r²SCAN+D3(BJ)-ATM gives a two-dimensional (2D) nanosheet of H2Al2SO3 (remark: doubtful) an ionization potential of 2.87 eV. GGA-PBEsol gives the (100) surface of monoclinic ordered Si1.5Ge0.5C in C2 (9.9-Å-thick slab) an ionization potential of 5.25 eV. Experiment gives Nb2O5 (phase not stated) an ionisation energy of 7.79 eV. LAK predicts that the (100) surface of R-diniobium pentoxide in C2/m (19.4-Å-thick slab) has an ionization potential of 6.17 eV. GGA-PBEsol gives the (11-20) surface of trigonal Rb2LiFeF6 in P-3m1 (6.1-Å-thick slab) an ionization potential of 5.75 eV. GGA-PBEsol predicts that the (10-11) surface of trigonal trimagnesium diphosphide in P-3m1 (12.5-Å-thick slab) has an ionization potential of 5.56 eV. GGA-PBEsol gives the (11-20) surface of rhombohedral ordered Mg0.5Cd0.5Te in R3m (9.2-Å-thick slab) an ionization potential of 5.59 eV. PBE+U predicts that the (010) surface of monoclinic TaVO5 in P21/m (9.3-Å-thick slab) has an ionization potential of 6.08 eV. LDA gives the (110) surface of orthorhombic digallium trisulfide in Imm2 (13.7-Å-thick slab) an ionization potential of 6.57 eV. Experiment gives SrF2 (Fm-3m) an ionisation energy of 10.96 eV (printed as work function, counted from valence band top). r²SCAN predicts that the (110) surface of fluorite-type strontium difluoride (4.1-Å-thick slab) has an ionization potential of 7.37 eV. Experimentally, the (110) surface of InP (F-43m) has an ionisation energy of 5.85 eV ((110) face, photoemission). GGA-PBE predicts that the (110) surface of zincblende indium monophosphide in F-43m (6.3-Å-thick slab) has an ionization potential of 5.22 eV. GGA-PBEsol predicts that a (001) film of SrS (about 12 Å thick, with Pb for the outermost Sr) has an ionization potential of 4.73 eV. HSEsol predicts that a two-dimensional (2D) nanosheet of BiSb3Se4Te2 has an ionization potential of 6.04 eV. rSCAN predicts that a sheet of Sn2S3Se in Pmc21 (1 layer) (remark: doubtful) has an ionization potential of 6.60 eV. HSE06@PBE predicts that a two-dimensional (2D) nanosheet of monoclinic W2MoS6 in Cm (3L) (remark: doubtful) has an ionization potential of 5.40 eV. GGA-PBEsol predicts that the (010) surface of InGa2Al3N6 in Cm (9.6 Å film) has an ionization potential of 6.09 eV. GGA-PBE gives the (100) surface of orthorhombic ordered Ge0.5Si0.5O2 in Cmmm (9.2-Å-thick slab) an ionization potential of 7.76 eV.